Calculated properties

We ran DFT-r2SCAN on Hg3(BO3)2 (R-3c) and found that its theoretical least direct gap is 3.11 eV.
We ran DFT-HSE06 on RbInSe2 (rubidium indium selenide) (No. 15) and found that its theoretical least direct gap is 2.55 eV and its theoretical band gap with spin-orbit coupling is 2.41 eV.
We ran DFT-HSE06 on AuP5O13 (No. 9) and found that its theoretical least direct gap is 2.96 eV and its theoretical band gap with spin-orbit coupling is 2.86 eV.
We ran DFT-HSE06 on HfSb2S5 (No. 166) and found that its theoretical least direct gap is 1.17 eV and its theoretical band gap with spin-orbit coupling is 0.83 eV.
We ran DFT-HSE06 on X2-Y2SiO5 (No. 15) and found that its theoretical least direct gap is 6.51 eV. Measurements on Y2SiO5 (C2/c) find an optical gap of 6.69 eV (8 K).
We ran DFT-HSE06 on AlCu2Li3Si2S8 (No. 4) and found that its theoretical least direct gap is 2.27 eV, its density is 2.65 g/cm³ and its energy above competing phases is 40 meV/atom.
We ran DFT-HSE06 on wurtzite BeS and found that its theoretical least direct gap is 6.22 eV.
We ran DFT-HSE06 on Ag4SiO4 (No. 86) and found that its theoretical least direct gap is 2.40 eV and its theoretical band gap with spin-orbit coupling is 1.84 eV.
We ran HSEsol on tetragonal SrTiO3 (I4/mcm) and found that its theoretical least direct gap is 3.42 eV, its density is 5.29 g/cm³ and its energy above competing phases is -49 meV/atom. In the lab, SrTiO3 (I4/mcm) shows a band gap of 3.26 eV (perovskite, single crystal, 3 K, optical absorption). In the lab, SrTiO3 (Pm-3m) shows a density of 5.123 g/cm³ (298 K).
When Li3Mg6TiTaO12 (F222) is calculated with DFT-r2SCAN, the theoretical least direct gap is 3.55 eV.
When Cu2MgSn3S8 (copper magnesium tin sulfide) (No. 166) is calculated with DFT-HSE06, the theoretical least direct gap is 1.54 eV and the theoretical band gap with spin-orbit coupling is 1.44 eV. As measured, Cu2MgSn3S8 (cubic, Fd-3m) has a band gap of 1.65 eV (powder).
We ran DFT-HSE06 on CaTa2O6 (calcium tantalum oxide) (No. 162) and found that its theoretical least direct gap is 5.87 eV and its theoretical band gap with spin-orbit coupling is 5.84 eV. When CaTa2O6 (phase not stated) is measured, the band gap is 4.0 eV.
When YSiTe3 (No. 148) is calculated with DFT-HSE06, the theoretical least direct gap is 1.87 eV and the theoretical band gap with spin-orbit coupling is 1.35 eV.
We ran DFT-r2SCAN on La3SbSe3 (No. 161) and found that its theoretical least direct gap is 0.86 eV and its theoretical band gap with spin-orbit coupling is 0.78 eV.
When V4CrAl4Ga2SiO24 (No. 1) is calculated with DFT-HSE06, the theoretical least direct gap is 3.06 eV.
When YRhTe (F-43m) is calculated with DFT-HSE06, the theoretical least direct gap is 0.97 eV.
We ran DFT-HSE06 on ZnSiS3 (No. 2) and found that its theoretical least direct gap is 3.98 eV and its density is 2.69 g/cm³.
We ran r2SCAN+U on MgNiPt3O8 (magnesium nickel platinum oxide) (No. 166) and found that its theoretical least direct gap is 2.30 eV.
We ran DFT-HSE06 on Cs2NaBiBr6 (Fm-3m) and found that its theoretical least direct gap is 4.10 eV and its theoretical band gap with spin-orbit coupling is 3.11 eV.
We ran DFT-HSE06 on Mg2GeO4 (No. 91) and found that its theoretical least direct gap is 5.69 eV and its theoretical band gap with spin-orbit coupling is 5.66 eV. As measured, Mg2GeO4 (spinel, Fd-3m) has an optical gap of 5.1 eV (film, spectroscopic ellipsometry).
When Ac2O3 (actinium oxide) (No. 62) is calculated with DFT-HSE06, the theoretical least direct gap is 4.02 eV.
When Ba3InS4Cl (I4/mcm) is calculated with DFT-HSE06, the theoretical least direct gap is 3.99 eV and the theoretical band gap with spin-orbit coupling is 3.84 eV.
When SnCdCu2Se2S2 (No. 5) is calculated with DFT-HSE06, the theoretical least direct gap is 0.95 eV, the density is 5.21 g/cm³ and the energy above competing phases is 3 meV/atom.
When Mg5Bi2Se2 (magnesium bismuth selenide) (No. 122) is calculated with DFT-HSE06, the theoretical least direct gap is 1.17 eV and the theoretical band gap with spin-orbit coupling is 0.80 eV.
We ran DFT-HSE06 on PtK2SiTe4 (No. 140) and found that its theoretical least direct gap is 2.11 eV and its theoretical band gap with spin-orbit coupling is 1.82 eV.
When BaAuInS3 (barium gold indium sulfide) (No. 63) is calculated with DFT-HSE06, the theoretical least direct gap is 1.89 eV and the theoretical band gap with spin-orbit coupling is 1.61 eV.
When Ga2O3 (R-3m) is calculated with DFT-HSE06, the theoretical least direct gap is 4.25 eV. In the lab, Ga2O3 (β, C2/m) shows a smallest direct gap of 4.9 eV (ARPES).
We ran DFT-HSE06 on SrCu2O2 (strontium copper oxide) (No. 141) and found that its theoretical least direct gap is 3.19 eV and its theoretical band gap with spin-orbit coupling is 3.14 eV. In the lab, it shows a band gap of 3.3 eV (298 K) and a band gap of 3.34 eV (polycrystal, spectroscopic ellipsometry).
We ran DFT-HSE06 on NaGaTe2 (I4/mcm) and found that its theoretical least direct gap is 1.10 eV, its theoretical band gap with spin-orbit coupling is 0.83 eV, its density is 4.98 g/cm³ and its energy above competing phases is 9 meV/atom.
We ran DFT-HSE06 on SrTlBr2Cl (No. 63) and found that its theoretical least direct gap is 4.90 eV.
We ran DFT-HSE06 on AgMg2AlS4 (silver magnesium aluminum sulfide) (No. 121) and found that its theoretical least direct gap is 3.79 eV.
When Ba2WO5 (barium tungsten oxide) (No. 62) is calculated with DFT-HSE06, the theoretical least direct gap is 4.33 eV. In the lab, it shows a band gap of 3.9 eV (powder, UV-vis diffuse reflectance).